Simulation summary

Ti₄HfCN₄ [#160], (0001) plane strained biaxially by -1.5% by AM05 → electronic DOS in a window of about ±0.2 eV centered on the Fermi energy 0.342 states/eV per atom
Pb2TiSnO6 [Pmm2] by PBE → hole conductivity effective mass (directional harmonic mean) 0.545 m_0
Zn₄SnSeTe₄ [#99] by rev-vdW-DF2 → ρ_calc 6.028 g/cc, average nearest-neighbor distance 2.794 Å, length of lattice vector a 3.941 Å, unit-cell edge length c 17.20 Å, average nearest-neighbor distance at the 4-coordinate Zn site 2.786 Å
Fe-Pt-Ni compound FePt₂Ni [#123], [100]–[001] shear strain: +2.25% by revPBE → electronic DOS in a window of about ±0.2 eV centered on the Fermi energy 0.784 states/eV per atom, ⟨vF⟩ 3.670 10⁵ m/s, spin polarization near the Fermi level -54.60 %, maximum local spin moment 3.256 Bohr magnetons
BaPbTi₂O₆ (barium lead titanium oxide) [#38] by HSE06 → calculated band gap 3.51 eV
LaSH [P4/nmm] by SevenNet-0 (machine-learned potential) → compression modulus 82 GPa
HfZr₃O₈ (hafnium zirconium oxide) [#121], under uniaxial strain of +0.5% in the [001] direction by PBE → calculated band gap 4.16 eV
NbVSi₂ (niobium vanadium silicide) [#71] by vdW-DF-cx (remark: doubtful: it includes the strain energy of another functional's geometry) → enthalpy of formation -0.33 eV per atom
Ga₆P₅As [#156], (0001) plane strained biaxially by -1% by PBE → V/N 21.0 Å3/atom
PbTiO3 [Imma] by PBE → V/N 12.5 Å3/atom; vs lab value: PbTiO3 (P4mm): volume = 12.67 Å³/atom (158 K, diffraction)
La₂NiZnO₆ (lanthanum nickel zinc oxide) [#148], under uniaxial strain of +3% in the [0001] direction, other dimensions fixed by PBEsol (remark: doubtful) → static relative permittivity 36.1
Sc2ZnSnO6 [P-6m2], at 8 GPa by PBEsol → volumetric change -4.303 %